InAlN2 (P3m1), +1% [0001] uniaxial strain by SevenNet-l3i5 (machine-learned potential) → energy difference ΔE with respect to the unstrained lattice 1.019 meV atom⁻¹, tension-positive uniaxial stress 2.470 GPa
KNbS3 (R3m) by DFT (LDA) → formation energy per atom -1.11 eV/atom
FePtNi6 (Pmm2), -1.5% biaxial strain in the (001) plane, other dimensions held by TPSS → N(E) within ~0.2 eV of EF 1.213 states/eV per atom, spin polarisation in the vicinity of the Fermi level -71.25 %, largest on-site spin moment 2.936 μ_B
titanium(IV) oxide (anatase) by Buckingham (force field) → lowest q = 0 optical phonon frequency ν_opt (minus sign if imaginary) 225.8 cm⁻¹
MoW3S2Se6, free-standing 2D crystal, -1% in-plane biaxial strain by DFT-PBE → direction-averaged hole mass mh (harmonic mean) 0.511 m_e
In2GaAlO6 (Cm) by DFT-PBEsol → minimum distance from In to its nearest neighbors 1.991 Å, longest In bond length in the first coordination shell 2.322 Å
rock-salt YbSe (Fm-3m) by DFT-PBE (remark: doubtful; 4f levels left out) → calculated bandgap energy 1.95 eV [experimental value: band gap = 1.35 eV (lower end of a quoted experimental range)]
Ba3La2Bi3 (P-4m2) by DFT (r2SCAN) (remark: doubtful: it includes the strain energy of another functional's geometry) → formation energy per atom -0.74 eV/atom
CoNi3Si8 (Cmmm), sheared by +6.75% between the [100] and [001] axes by DFT (r2SCAN) → calculated bandgap energy 0.00 eV
CaZnBiF (P4/nmm) by optB88-vdW → me* 0.16 m_e
In3AlPAs3 (P3m1) by PET-MAD-S 1.6 (machine-learned potential) → mean atomic volume 26.3 Å³ per atom
high quartz (silicon(IV) oxide), ε = +3% along [0001], all other strain components zero by DFT (r2SCAN) → average nearest-neighbor distance 1.621 Å, minimum distance from Si to its nearest neighbors 1.621 Å, longest Si bond length in the first coordination shell 1.621 Å
ZnAl2O4 spinel (Fd-3m) by SevenNet-0 (machine-learned potential) → bulk modulus B0 186 GPa [experimental value: bulk modulus = 204 GPa (spinel, powder, 298 K, isothermal, 3rd-order Birch-Murnaghan fit, K' free, high-pressure X-ray diffraction)]
Co10Pd5Ni (Pm) by PET-OMat-S (machine-learned potential) → mean atomic volume 12.4 Å³ per atom
CaC2-type lanthanum carbide, +1.6% [001] uniaxial strain by DFT-PBEsol → N(E) within ~0.2 eV of EF 0.341 states/eV per atom, ⟨vF⟩ 7.325 10⁵ m/s, energy difference ΔE with respect to the unstrained lattice 4.168 meV atom⁻¹, tension-positive uniaxial stress 5.320 GPa
Mn3Cr3O8 (R-3m) by MACE-MPA-0 (machine-learned potential) (remark: not the ground state) → mean atomic volume 11.5 Å³ per atom
SnSiO4 (P2) by SevenNet-l3i5+D3(BJ) (machine-learned potential) → mean atomic volume 13.9 Å³ per atom
W4Se3Te5 (P3m1) by PET-OMat-S (machine-learned potential) (remark: doubtful: it includes the strain energy of another functional's geometry) → formation energy per atom -0.22 eV/atom
CaGe2O5 (P-1), ε = +3% along [010], all other strain components zero by DFT-PBE → me* 0.33 m_e
AgInBi (Imm2), +1% [010] uniaxial strain by DFT (r2SCAN) → mean atomic volume 25.2 Å³ per atom
α-zirconium by WC (remark: without LO-TO splitting) → maximum zone-center phonon frequency (no LO-TO splitting) 162 cm⁻¹
HfZr4S10 (R-3m) by MACE-MPA-0 (machine-learned potential) (remark: without LO-TO splitting) → maximum zone-center phonon frequency (no LO-TO splitting) 326 cm⁻¹
LaYTe6 (Amm2), +1.6% biaxial strain parallel to (001) by PBE+D3(BJ) → mean atomic volume 30.5 Å³ per atom
Ti3CuAl2 (P2/m) by DFT-PBE → formation energy per atom -0.29 eV/atom